Computed values

Calculations on wurtzite-derived Zn₂PN₃ with DFT-HSE06 yield a κ_ph at room temperature along the most thermally conductive direction, from the BTE at the HSE06 level of 32.44 W m-1 K-1.
Calculations on DyPaO4 (P4/mmm) with DFT-HSE06 yield a κ_ph at room temperature along the most thermally conductive direction, from the BTE at the HSE06 level of 11.04 W m-1 K-1.
Calculations on rhombohedral KYO₂ (R3̄m) with DFT-HSE06 yield a κ_ph at room temperature along the most thermally conductive direction, from the BTE at the HSE06 level of 10.78 W m-1 K-1.
With DFT-HSE06, we obtain for orthorhombic ordered InSb₀.₂₅P₀.₇₅ (Amm2) (temperature: 300) a κ_ph at room temperature along the most thermally conductive direction, from the BTE at the HSE06 level of 20.24 W m-1 K-1, an average lattice thermal conductivity without isotope scattering at room temperature from the Boltzmann transport equation using HSE06 of 17.47 W m-1 K-1, a four-phonon scattering fraction for heat-carrying phonons at room temperature (BTE, HSE06) of 15.5 %, a HSE06 BTE mean free path Λ_50 at 50% thermal conductivity accumulation at room temperature of 227.9 nm, a BTE-calculated a-axis lattice thermal conductivity κ_L at room temperature at the HSE06 level of 20.24 W m-1 K-1 and a lattice thermal conductivity along the b axis at room temperature from the Boltzmann transport equation with HSE06 of 16.35 W m-1 K-1.
With DFT-HSE06, we obtain for rhombohedral ZnAlAsS (R3m) (temperature: 300) a κ_ph at room temperature along the most thermally conductive direction, from the BTE at the HSE06 level of 17.94 W m-1 K-1, an average lattice thermal conductivity without isotope scattering at room temperature from the Boltzmann transport equation using HSE06 of 18.47 W m-1 K-1, a four-phonon scattering fraction for heat-carrying phonons at room temperature (BTE, HSE06) of 11.0 %, a HSE06 BTE mean free path Λ_50 at 50% thermal conductivity accumulation at room temperature of 188.8 nm, a BTE-calculated a-axis lattice thermal conductivity κ_L at room temperature at the HSE06 level of 17.94 W m-1 K-1 and a lattice thermal conductivity along the b axis at room temperature from the Boltzmann transport equation with HSE06 of 17.94 W m-1 K-1.
With DFT-HSE06, we obtain for rhombohedral Sr₂Zr₇O₁₆ (R3̄) a κ_ph at room temperature along the most thermally conductive direction, from the BTE at the HSE06 level of 6.39 W m-1 K-1.
With DFT-HSE06, we obtain for Zn2SnGeP4 (I-4) a κ_ph at room temperature along the most thermally conductive direction, from the BTE at the HSE06 level of 33.08 W m-1 K-1.
Calculations on hexagonal YGaO3 (P63cm) with DFT-HSE06 yield a κ_ph at room temperature along the most thermally conductive direction, from the BTE at the HSE06 level of 13.49 W m-1 K-1.
With DFT-HSE06, we obtain for zircon-type ZrSiO₄ a κ_ph at room temperature along the most thermally conductive direction, from the BTE at the HSE06 level of 23.66 W m-1 K-1.
Calculations on monoclinic Lu₂Hf₂O₇ (C2/m) with DFT-HSE06 yield a κ_ph at room temperature along the most thermally conductive direction, from the BTE at the HSE06 level of 5.84 W m-1 K-1.
With DFT-HSE06, we obtain for geikielite (MgTiO3) (R-3) (temperature: 300) a κ_ph at room temperature along the most thermally conductive direction, from the BTE at the HSE06 level of 11.46 W m-1 K-1, an average lattice thermal conductivity without isotope scattering at room temperature from the Boltzmann transport equation using HSE06 of 11.25 W m-1 K-1, a four-phonon scattering fraction for heat-carrying phonons at room temperature (BTE, HSE06) of 4.6 %, a HSE06 BTE mean free path Λ_50 at 50% thermal conductivity accumulation at room temperature of 43.7 nm, a BTE-calculated a-axis lattice thermal conductivity κ_L at room temperature at the HSE06 level of 11.46 W m-1 K-1 and a lattice thermal conductivity along the b axis at room temperature from the Boltzmann transport equation with HSE06 of 11.46 W m-1 K-1. In the lab, MgTiO3 (R-3) shows a thermal conductivity of 7.53 W/(m K) (commercial dielectric ceramic grade).
Calculations on β-NaFeO2-type MgSiN₂ with DFT-HSE06 yield a κ_ph at room temperature along the most thermally conductive direction, from the BTE at the HSE06 level of 61.01 W m-1 K-1 and a κ_L enhancement of the isotopically pure crystal over natural abundance at room temperature in HSE06 of 4.69 %.
With DFT-HSE06, we obtain for orthorhombic Cu₂GeTe₂S (Cmc2₁) (temperature: 300) a κ_ph at room temperature along the most thermally conductive direction, from the BTE at the HSE06 level of 4.46 W m-1 K-1, an average lattice thermal conductivity without isotope scattering at room temperature from the Boltzmann transport equation using HSE06 of 4.07 W m-1 K-1, a four-phonon scattering fraction for heat-carrying phonons at room temperature (BTE, HSE06) of 12.4 %, a HSE06 BTE mean free path Λ_50 at 50% thermal conductivity accumulation at room temperature of 116.5 nm, a BTE-calculated a-axis lattice thermal conductivity κ_L at room temperature at the HSE06 level of 3.67 W m-1 K-1 and a lattice thermal conductivity along the b axis at room temperature from the Boltzmann transport equation with HSE06 of 3.95 W m-1 K-1.
With DFT-HSE06, we obtain for tetragonal Li₂CaGeO₄ (I4̄2m) a κ_ph at room temperature along the most thermally conductive direction, from the BTE at the HSE06 level of 7.19 W m-1 K-1.
With DFT-HSE06, we obtain for triclinic PdVO₃ (P1̄) (temperature: 300) (remark: without scattering by spins, k-mesh untested) a κ_ph at room temperature along the most thermally conductive direction, from the BTE at the HSE06 level of 11.23 W m-1 K-1, an average lattice thermal conductivity without isotope scattering at room temperature from the Boltzmann transport equation using HSE06 of 9.01 W m-1 K-1, a BTE-calculated a-axis lattice thermal conductivity κ_L at room temperature at the HSE06 level of 9.41 W m-1 K-1, a lattice thermal conductivity along the b axis at room temperature from the Boltzmann transport equation with HSE06 of 5.88 W m-1 K-1 and a lattice thermal conductivity along the c axis at room temperature (BTE, HSE06) of 8.41 W m-1 K-1.
Calculations on monoclinic TiS₃ (P2₁/m) (temperature: 300) with HSE06+D3 yield a κ_ph at room temperature along the most thermally conductive direction, from the BTE at the HSE06 level of 19.33 W m-1 K-1, an average lattice thermal conductivity without isotope scattering at room temperature from the Boltzmann transport equation using HSE06 of 11.08 W m-1 K-1, a four-phonon scattering fraction for heat-carrying phonons at room temperature (BTE, HSE06) of 11.0 %, a HSE06 BTE mean free path Λ_50 at 50% thermal conductivity accumulation at room temperature of 32.4 nm, a BTE-calculated a-axis lattice thermal conductivity κ_L at room temperature at the HSE06 level of 11.30 W m-1 K-1 and a lattice thermal conductivity along the b axis at room temperature from the Boltzmann transport equation with HSE06 of 19.33 W m-1 K-1. In experiments on TiS3 (P21/m), the thermal conductivity is 3.7 W/(m K) (polycrystal, 95% dense, 325 K, laser flash diffusivity).